First-principles data

When C7H9NO2S (P1) is measured, a = 5.156, b = 8.325, c = 9.858 Å (single crystal, 295 K, single-crystal X-ray diffraction, on the paper's own axes). At the r2SCAN+D3(BJ) level, triclinic C7H9NO2S in P1 (biaxial ε∥ = -0.75%, (100) plane) shows a cell parameter a of 5.035 angstrom, a b-axis lattice constant of 8.108 angstrom, a length of lattice vector c of 9.609 angstrom, a volumetric mass density of 1.520 g cm⁻³, an average nearest-neighbor distance of 1.160 angstrom and a shortest C–X distance (X in the first shell) of 1.081 angstrom.

At the DFT (PBEsol) level, Mg2SnSiN4 in I-4 (+1% uniaxial strain along [001]) shows a cell parameter a of 4.692 angstrom, a length of lattice vector c of 8.886 angstrom, a volumetric mass density of 4.268 g cm⁻³, an average nearest-neighbor distance of 1.886 angstrom, a shortest Mg–X distance (X in the first shell) of 2.075 angstrom and a largest Mg–ligand distance in the first coordination shell of 2.114 angstrom.

According to r2SCAN+rVV10, HfZrTiSnS8 in P2/m has a cell parameter a of 6.255 angstrom, a b-axis lattice constant of 3.595 angstrom, a length of lattice vector c of 11.72 angstrom, a volumetric mass density of 4.366 g cm⁻³, an average nearest-neighbor distance of 2.504 angstrom and a β (conventional cell) of 90.59 degrees.

At the r2SCAN meta-GGA level, GeSi5 in P-3m1 (-2% uniaxial strain along [0001]) shows a cell parameter a of 3.887 angstrom, a length of lattice vector c of 18.57 angstrom, a volumetric mass density of 2.912 g cm⁻³, an average nearest-neighbor distance of 2.340 angstrom, a shortest Si–X distance (X in the first shell) of 2.328 angstrom and a largest Si–ligand distance in the first coordination shell of 2.367 angstrom.